DFT results

PET-OMat-S (machine-learned potential) run on Ta2NbC3 (C2/m) finished: lowest zone-center optical phonon frequency (negative if imaginary) = 85.17 1/cm
DFT-LDA run on ordered Cd0.5Hg0.5Se0.5Te0.5 (P3m1) finished: K0 = 51 GPa
DFT (PBE) run on cubic Laves phase Au2Pb finished: length of lattice vector a = 8.130 Å; vs measured: a = 7.926 Å (cubic)
SCAN run on GaAl5As4Sb2 (P1), neutral Ga on the Sb site (next to 3 Al and 1 Ga), 24-atom supercell, referenced to the pure elements (remark: doubtful: it includes the strain energy of another functional's geometry) finished: ΔEf = 1.71 eV
HSE06 hybrid DFT run on (001)-oriented NiNbO4 surface (P2/c), 7.5 Å thick film (remark: doubtful: this k-mesh is coarse for a metal) finished: electron affinity = 6.52 eV
DFT (PBEsol) run on (100)-oriented Na2CdSnTe4 surface (I-42m), 4.1 Å thick film finished: average nearest-neighbor distance = 2.920 Å, slab thickness d between the centres of the outermost atoms = 2.830 Å, separation of the closest pair of atoms = 2.770 Å
DFT (PBE) run on InSc2N3 (P-3m1) finished: length of lattice vector a = 3.250 Å, cell length c = 7.857 Å, crystal density = 5.702 g/cc, average nearest-neighbor distance = 2.270 Å, separation of the closest pair of atoms = 2.251 Å
r2SCAN meta-GGA run on Sb2AsPO8 (Pm) (remark: doubtful: it includes the strain energy of another functional's geometry) finished: ΔHf = -1.74 eV atom⁻¹
r2SCAN meta-GGA run on Pb2SSe (R-3m) finished: theoretical largest energy gap near the Fermi level = 0.685 eV, theoretical energy gap between occupied and unoccupied states = 0.685 eV; vs measured: PbS0.5Se0.5 (alloy, Fm-3m): band gap 0.33 eV (300 K)
DFT (PBEsol) run on HgZn2SeTe2 (Cm), Ga substituting for Hg, under +4.5% of biaxial strain in the (10-10) plane (on the ordered crystal's own axes), 1 in 4 finished: length of lattice vector a = 7.150 Å, unit-cell edge length b = 4.501 Å, cell length c = 10.98 Å, average nearest-neighbor distance at the 4-coordinate dopant site = 2.621 Å, ΔV_atom/V_atom = -0.459 %
DFT (PBEsol) run on MgCd7S4Te2Se2 (Pm) finished: ΔHf = -0.60 eV atom⁻¹
HSE06 hybrid DFT run on Sc2GaAlO6 (R3) finished: theoretical band-gap energy = 6.25 eV
SCAN run on ordered SnCdS0.5Se1.5 (Pm), Ga substitutional on Cd (next to 6 Se), 12.5% Ga-doped finished: DOS within ~0.4 eV of EF = 0.145 states/eV per atom
PBE+D3(BJ) run on SnPt3S2Se6 (P3m1), P substituting for Se (site 6 of 6), 1 in 24 finished: DOS within ~0.4 eV of EF = 0.207 states/eV per atom
r2SCAN meta-GGA run on (110)-oriented beta-Mg2Si surface, 11.2 Å thick film finished: average nearest-neighbor distance = 2.703 Å, slab thickness d between the centres of the outermost atoms = 9.025 Å, separation of the closest pair of atoms = 2.665 Å
DFT-LDA run on MnBi2Se2Te2 (R-3m), ultrathin sheet, 2-layer stack finished: energy of cleavage = 0.29 J/m^2